{"formula": "t-HfO2", "case": "under 5 GPa", "xc": "HSE06", "calculated lowest direct band-gap energy E_dir [eV]": 6.481, "expt.": "HfO2 (monoclinic, P21/c) at ambient pressure: smallest direct gap = 5.61 eV (powder, 300 K, diffuse reflectance)"}
{"formula": "SnCdCu2S2Se2", "sg": "C2, #5", "xc": "r2SCAN+rVV10", "remark": "doubtful: the gap is so narrow that the bands may be crossed or inverted", "calculated lowest direct band-gap energy E_dir [eV]": 0.128}
{"formula": "perovskite TaKO3", "case": "+1.2% strain applied along the [001] axis", "xc": "PBEsol0", "calculated lowest direct band-gap energy E_dir [eV]": 4.838, "expt.": "unstrained TaKO3 (Pm-3m): smallest direct gap = 4.35 eV (single crystal, spectroscopic ellipsometry)"}
{"formula": "MgCaSeS", "sg": "Amm2, #38", "case": "-2.4% strain applied along the [010] axis", "xc": "r2SCAN", "calculated lowest direct band-gap energy E_dir [eV]": 3.201}
{"formula": "InSe", "sg": "C2/m", "case": "-3% uniaxial strain along [001]", "xc": "rVV10", "remark": "doubtful: it relaxed to a cell whose proportions differ from the given one's by over 8%", "calculated lowest direct band-gap energy E_dir [eV]": 0.868, "expt.": "unstrained InSe (hexagonal layered): smallest direct gap = 1.4 eV"}
{"formula": "CuAl2Se3I", "sg": "Cm", "case": "at 8 GPa", "xc": "HSE06", "calculated lowest direct band-gap energy E_dir [eV]": 2.354}
{"formula": "SrHOI", "sg": "P6_3mc, #186", "case": "under 3 GPa", "xc": "B3LYP+SOC", "calculated lowest direct band-gap energy E_dir [eV]": 4.925}
{"formula": "AlSiSe", "sg": "R-3m", "xc": "DD-PBE0", "calculated lowest direct band-gap energy E_dir [eV]": 2.320}
{"formula": "silver cadmium aluminum sulfide (AgCd2AlS4)", "sg": "I-42m, #121", "xc": "WC", "calculated lowest direct band-gap energy E_dir [eV]": 1.428}
{"formula": "AlGa3N2P2", "sg": "Cm, #8", "xc": "HSE06", "calculated lowest direct band-gap energy E_dir [eV]": 0.954}
{"formula": "mercury zinc telluride (HgZn4Te5)", "sg": "R3m, #160", "case": "under 0.5 GPa", "xc": "TM", "calculated lowest direct band-gap energy E_dir [eV]": 0.696}
{"formula": "Al4InPAs4", "sg": "R3m, #160", "case": "(0001)-plane biaxial strain: +1%", "xc": "GW (G₀W₀@r2SCAN)", "calculated lowest direct band-gap energy E_dir [eV]": 1.890}
{"formula": "Rb2MgCdAs2", "sg": "P-4m2", "xc": "LDA", "calculated lowest direct band-gap energy E_dir [eV]": 0.300}
{"formula": "K2MgCdP2", "sg": "P-4m2", "xc": "r2SCANh", "calculated lowest direct band-gap energy E_dir [eV]": 1.938}
{"formula": "CdGeN2", "sg": "I-42d, #122", "case": "(001)-plane biaxial strain: +0.8%", "xc": "PBEsol+D3(BJ)", "calculated lowest direct band-gap energy E_dir [eV]": 0.795}
{"formula": "lutetium niobium oxide (Lu3NbO7)", "sg": "Cmcm, #63", "xc": "SCAN+rVV10", "remark": "doubtful: the cell isn't fully relaxed", "calculated lowest direct band-gap energy E_dir [eV]": 3.152, "expt.": "Lu3NbO7 (alloy, Fm-3m): band gap = 3.8 eV (absorption edge in optical transmission)"}
{"formula": "indium gallium antimonide (InGa3Sb4)", "sg": "P-43m, #215", "xc": "evGW@r2SCAN", "calculated lowest direct band-gap energy E_dir [eV]": 0.579, "expt.": "Ga0.75In0.25Sb (alloy, F-43m): band gap = 0.5 eV (polycrystal, 300 K, electrical and optical)"}
{"formula": "InCd2PN4", "sg": "Pmn2_1, #31", "case": "at the lattice parameters of Mg2InPN4", "xc": "PBEsol", "calculated lowest direct band-gap energy E_dir [eV]": 0.806}
{"formula": "magnesium mercury zinc sulfide (Mg2HgZn3S6)", "sg": "P3m1, #156", "xc": "HSE06", "calculated lowest direct band-gap energy E_dir [eV]": 2.103}
{"formula": "H", "sg": "Pa-3, #205", "case": "under 4 GPa", "xc": "GW (G₀W₀@r2SCAN)", "calculated lowest direct band-gap energy E_dir [eV]": 14.72, "expt.": "H2 (solid, P63/mmc) at ambient pressure: band gap = 15.0 eV (solid molecular hydrogen)"}
{"formula": "YScIn2N4", "sg": "P2/m", "case": "-1.2% biaxial strain in the (001) plane", "xc": "HSE06", "calculated lowest direct band-gap energy E_dir [eV]": 3.248}
{"formula": "AlSiP", "sg": "R3m, #160", "case": "(11-20)-plane biaxial strain: +2.25%, cell clamped out of plane", "xc": "HSE06", "calculated lowest direct band-gap energy E_dir [eV]": 2.455}
{"formula": "Ca2Si", "sg": "Fm-3m", "xc": "HSE06", "calculated lowest direct band-gap energy E_dir [eV]": 1.101, "expt.": "Ca2Si (Pnma): band gap = 0.9 eV (298 K)"}
{"formula": "K2HSCl", "sg": "P21/m", "xc": "r2SCANh", "calculated lowest direct band-gap energy E_dir [eV]": 4.747}